First-principles data

crystal & symmetry & system & theory & remark & result & experiment \\
\hline
TiMnO3 & R3c & - & PBEsol+U & - & largest atomic spin magnetic moment 4.103 μB & ordered moment 3.9 μB (for Mn, 2 K, neutron diffraction) \\
Mn2CuSi2 & Pmma & - & DFT-PBE & - & largest atomic spin magnetic moment 1.730 μB & - \\
CrI2 & P2_1 & uniaxial strain ε = -2% along [100] & DFT (LDA) & - & largest atomic spin magnetic moment 3.872 μB & unstrained CrI2 (Cmc21): ordered moment 2.95 μB (for Cr, 8 K, time-of-flight neutron powder diffraction) \\
MnMgF4 & Cmmm & uniaxial strain ε = +3% along [010] & BLYP+U & - & largest atomic spin magnetic moment 4.694 μB & - \\
MoVSe4 & P-6m2 & - & rev-vdW-DF2 & - & largest atomic spin magnetic moment 0.836 μB & - \\
Mn2P2S3Se3 & Cm & under biaxial strain of -1.5% in the (001) plane & DFT (LDA) & - & largest atomic spin magnetic moment 4.388 μB; strain energy Es 3.903 meV/atom; half-trace of the in-plane stress tensor (compression negative) -2.107 GPa & unstrained MnPS1.5Se1.5 (alloy, layered rhombohedral, MnPSe3 type, R-3): ordered moment 4.37 μB (for Mn, 15 K, neutron magnetic PDF) \\
LiFePO4 & Pnma & - & LDA+U & not the ground state & largest atomic spin magnetic moment 3.659 μB & ordered moment 4.09 μB (olivine, orthorhombic, for Fe, quoted from earlier work) \\
cubic ReK2Br6 & - & - & HSE06@PBE & not the ground state & largest atomic spin magnetic moment 2.209 μB & - \\
Fe3Li2TeO8 & P6_3mc & P = 4.5 GPa & DFT-r2SCAN & - & largest atomic spin magnetic moment 4.025 μB & - \\
FeRuIn2O6 & R3 & - & DFT-r2SCAN & doubtful & largest atomic spin magnetic moment 4.014 μB & - \\
VBrCl & Cm & uniaxial strain ε = +1% along [100] & DFT-HSE06 & - & largest atomic spin magnetic moment 2.467 μB & - \\
Mn2HfSnO6 & R3 & - & PBE+U & - & largest atomic spin magnetic moment 4.498 μB & - \\
RbCoGe3O8 & C2 & - & PBE+U & - & largest atomic spin magnetic moment 3.050 μB & - \\
Co2BaAsPO8 & R3 & under biaxial strain of -1% in the (0001) plane & DFT (LDA) & - & largest atomic spin magnetic moment 2.550 μB & - \\
LiCoF4 & P21/c & +1% uniaxial strain along [100] & RPBE & not the ground state & largest atomic spin magnetic moment 3.105 μB & unstrained LiCoF4 (P21/c): ordered moment 3.62 μB (for Co, 2 K, neutron powder diffraction) \\
Ni2GeO4 & Fd-3m & - & PBE+U & - & largest atomic spin magnetic moment 1.780 μB & ordered moment 2.2 μB (spinel, for Ni, neutron diffraction) \\